Calculated properties

barium aluminum tantalate (P4/mmm)
functional: TPSS
heat of formation: -3.05 eV atom⁻¹

BaCoSO (Cmcm)
functional: LDA
calculated energy band gap: 0.00 eV
measured: band gap 1.3 eV (single crystal, 295 K, optical conductivity from reflectance)